First-principles data

crystal, space group, system, functional, remark, result, expt.
Ag₂InTi, F4̄3m, lattice fixed to that of ZrAg₂In, SCAN, -, mean density of states in a window of roughly ±0.2 eV centred on EF 0.620 states/eV per atom; average vF 3.148 10⁵ m/s, -
AlMoNiTi, Cmm2, -, SG4, -, cell volume per atom 13.8 Å3/atom, -
AlMgPt₂, I4/mmm, -, optB88-vdW, -, formation energy per atom -0.98 eV atom⁻¹, -
Ge₂HfO₈Si, Pmmm, -, AM05, -, electron effective mass 0.37 mₑ, -
YCo2Si2, I4/mmm, -, hybrid DFT (HSE06), -, formation energy per atom -0.70 eV atom⁻¹, -
fluorite cadmium fluoride, -, -0.75% [111] uniaxial strain, DFT-PBEsol, doubtful: two programs disagree under PBEsol, mean κ_lat (T = 300 K) 3.781 W/m-K; phonon thermal conductivity κph in the plane normal to c at room temperature 3.762 W/m-K; lattice thermal conductivity κL along c at room temperature 3.819 W/m-K; isotropic average of the lattice thermal conductivity tensor at room temperature in the absence of isotopic disorder 3.789 W/m-K, "unstrained CdF2 (Fm-3m): thermal conductivity = 4.4 W/(m K) (300 K, steady-state longitudinal heat flow), thermal conductivity = 4.3 W/(m K) (300 K)"
AgAl₂LiSe₃Te, P1, -, DFT (r2SCAN), without LO-TO splitting, highest-frequency Γ mode without LO–TO splitting 364 1/cm, -
B₂La₂NiPdRh₄, I4/mmm, -, rev-vdW-DF2, -, mean density of states in a window of roughly ±0.2 eV centred on EF 0.166 states/eV per atom, -
PbRh₁₀Sn, C2/m, -, OFR2, -, mean density of states in a window of roughly ±0.4 eV centred on EF 1.220 states/eV per atom, -
CdSe₂Sn₂Te, P3m1, ε_biax = +1.5% in the (0001) plane, DFT (r2SCAN), doubtful: the gap is so narrow that the bands may be crossed or inverted, calculated minimum vertical band gap 0.252 eV, -
Ca3FeCu2O6, C2/m, -, MS-B86bl, doubtful: it includes the strain energy of another functional's geometry, "energy of mixing ΔE_mix (reference states: CaCuO₂ and CaFeO₂, both in space group P4/mmm) -41.33 meV atom⁻¹", -
CoPt₄, I4/mmm, -, hybrid DFT (HSE06), -, magnetic moment per atom 0.81 μB/atom, -
CoNb₄PdTi₆, I4/mmm, ε_biax = +1.5% in the (110) plane, DFT-PBEsol, -, cell volume per atom 16.0 Å3/atom, -
AuCuPt₂, P4/mmm, -, hybrid DFT (HSE06), -, mean density of states in a window of roughly ±0.2 eV centred on EF 0.547 states/eV per atom; average vF 5.436 10⁵ m/s, -
CoRuSi₂Zr, I4̄m2, -, DFT-PBEsol, -, mean density of states in a window of roughly ±0.2 eV centred on EF 0.495 states/eV per atom; Voigt–Reuss–Hill shear modulus 100.7 GPa; aggregate Young's modulus Y (VRH) 258.8 GPa; C11 313.3 GPa; C12 150.0 GPa; C13 135.8 GPa, -
AlMg₄Pd, I422, -, DFT-PBEsol, -, formation energy per atom -0.30 eV atom⁻¹, -
KRbSe₆, C2/m, -, DFT (LDA), -, cell volume per atom 28.0 Å3/atom, -
Al₂AsP, Pmn2₁, -, MS-B86bl, doubtful, electron effective mass 0.32 mₑ, -
Hf₂O₆Ti, C2/m, -, DFT-PBEsol, -, calculated bandgap energy 3.01 eV, -
CoPt2Cu, P4/mmm, -, DFT (r2SCAN), -, mean density of states in a window of roughly ±0.2 eV centred on EF 0.642 states/eV per atom; average vF 4.989 10⁵ m/s; spin polarization P close to the Fermi level -47.77 %; largest atomic spin magnetic moment 2.224 μ_B, -
AgGaS2, R-3m, -, DFT (r2SCAN), -, lowest ω_opt(Γ) (< 0 if imaginary) 54.56 1/cm; ⟨ε∞⟩ 7.360; polarization-averaged long-wavelength refractive index 2.713, "AgGaS2 (chalcopyrite, I-42d): electronic permittivity = 5.7, refractive index = 2.32"
Sc2SiO5, I41/amd, -, mBEEF, -, mh* (harmonic average over directions) 1.819 mₑ, -
AgScYZn, P4mm, -, DFT (r2SCAN), -, formation energy per atom -0.36 eV atom⁻¹, -
tantalum phosphide (TaP), I4₁md, -1.6% [110] uniaxial strain, DFT (r2SCAN), -, mean transverse normal strain 0.408 %, -
BiSbSeTe2, P2/m, -, HSE06+D3(BJ), -, calculated bandgap energy 0.20 eV, -
SrSn2Te3, P-3m1, -, DFT (r2SCAN), -, cell volume per atom 34.5 Å3/atom, -
AlGaN₂, P3m1, -, MN15, doubtful: it includes the strain energy of another functional's geometry, energy relative to the P4̄m2 phase -8.36 meV atom⁻¹, -
GaMgNiSr, R3m, -, DFT (r2SCAN), -, formation energy per atom -0.24 eV atom⁻¹, -
C₃Ca₃Se, Cmmm, "uniaxially strained by +1.5% along [010], zero transverse strain", vdW-DF-C09, -, strain energy 2.443 meV atom⁻¹; axial stress under uniaxial loading (tensile positive) 2.526 GPa, -
Al₂GaIr, Cmcm, -, DFT-PBEsol, -, lowest ω_opt(Γ) (< 0 if imaginary) 76.55 1/cm; electron-phonon interaction constant lambda 0.290; average distance an electron travels between collisions at room temperature 9.472 nm, -
AgCo₄Nb, F4̄3m, lattice fixed to that of NbAgCu₄, DFT (r2SCAN), -, calculated bandgap energy 0.00 eV, -
pyrophyllite dehydroxylate (Al₂O₁₁Si₄), -, -0.75% [010] uniaxial strain, SevenNet-l3i5+D3(BJ) (machine-learned potential), without LO-TO splitting, highest-frequency Γ mode without LO–TO splitting 1108 1/cm, -